Simulation summary

rhombohedral Ti3V2CN4 [R-3m] by LDA => lattice constant a 2.926 Å, lattice constant c 35.77 Å, density 5.891 g/cm³, mean distance to the nearest neighbour 2.062 Å, shortest distance from C to its first shell of neighbours 2.029 Å, longest distance from C to its first shell of neighbours 2.029 Å
trigonal SrAlGeH [P3m1] by LDA => calculated band gap 0.46 eV
monoclinic HfS2 [P2_1/c] by HSE06@PBE => calculated smallest direct gap 2.137 eV
chalcopyrite CuAlS2 [I-42d], uniaxially strained by +1% along [100] by SevenNet-l3i5 (machine-learned potential) => energy relative to the unstrained cell 0.315 meV/atom, uniaxial stress, positive in tension 0.544 GPa
tetragonal CuSbTe2 [P-4m2] by PBE+D3(BJ) => density 6.711 g/cm³, mean distance to the nearest neighbour 2.864 Å, lattice constant a 4.867 Å, lattice constant c 4.601 Å, mean distance from the Sb site to its 4 nearest neighbours 2.864 Å
rhombohedral In3Al4P3As4 [R3m] by PET-OMAD-S+D3(BJ) (machine-learned potential) => elastic constant C44 28.45 GPa, Poisson's ratio (Hill average) 0.302, Vickers hardness (empirical estimate) 4.898 GPa, longitudinal speed of sound in a polycrystal 5.150 km/s, transverse speed of sound in a polycrystal 2.745 km/s, elastic Debye temperature 319.8 K
monoclinic ordered IrNiSi0.5Ge1.5 [Pm], at p = 12 GPa by TPSS (remark: doubtful: the k-mesh, or the interpolation on it, may be too coarse) => density of states within about 0.2 eV of the Fermi level 0.340 states/eV per atom
hexagonal MnPtGa [P63/mmc], spins alternating (10-10) planes by PBE => density 11.72 g/cm³, mean distance to the nearest neighbour 2.594 Å
SnGeS2Te2 [Pm] by LDA => density of states within about 0.2 eV of the Fermi level 0.395 states/eV per atom
hexagonal ordered W0.125Mo0.875N [P-6m2], uniaxially strained by -2% along [1-100] by r²SCAN (remark: doubtful: the average over energy may be far from the value at the Fermi level itself, and can even change the other way) => density of states within about 0.4 eV of the Fermi level 0.356 states/eV per atom
NiO [P4/nmm] by rev-vdW-DF2 => energy of formation -0.64 eV per atom [experiment: NiO (Fm-3m): formation enthalpy -239.7 kJ/mol (298 K, Kubaschewski thermochemical tables)]
MoAg [Cmmm], +2.25% shear strain between [010] and [100] by PBEsol => lowest optical phonon at the zone centre (negative if imaginary) 71.63 cm⁻¹
rock-salt InAs [Fm-3m] by PBE+D3(BJ) => volume 22.8 Å³ per atom [experiment: InAs (F-43m): volume 27.79 Å³/atom (diffraction)]
BaSrZr2O6 [P4/mmm], +1.6% uniaxial strain along [100] by HSE06@PBE => calculated band gap 5.07 eV
triclinic ordered Si1.25Ge1.75P4 [P1] by r²SCAN => mean electron mass 0.37 electron masses
trigonal LiHgB2C2 [P-3m1], at p = 8 GPa by PBE+D3(BJ) => volume 9.5 Å³ per atom